{"compound": "Ni3Fe", "system": "(111) thin film, about 8 Å thick", "method": "AM05", "net moment [μB per atom]": 1.18}
{"compound": "(10-10)-oriented trigonal Pd2In3 surface", "space_group": "#164", "system": "8.0 Å film", "method": "PBE", "mean distance to the nearest neighbour [Å]": 2.734, "distance between the film's outermost nuclei [Å]": 6.675, "shortest distance between two atoms [Å]": 2.653}
{"compound": "monoclinic ordered W0.5Mo0.5SSe", "space_group": "#8", "method": "r2SCAN+D3(BJ)", "computed band gap [eV]": 0.98, "experiment": "W0.5Mo0.5SSe (alloy, P63/mmc): optical gap = 1.74 eV (nanostructure, UV-Vis absorbance)"}
{"compound": "cubic LiSc3", "space_group": "#221", "method": "PBE", "remark": "doubtful: the cell and its end members may not have kept one structure", "energy of mixing from Sc and Li in the Fm-3m structure [meV/atom]": 192.6}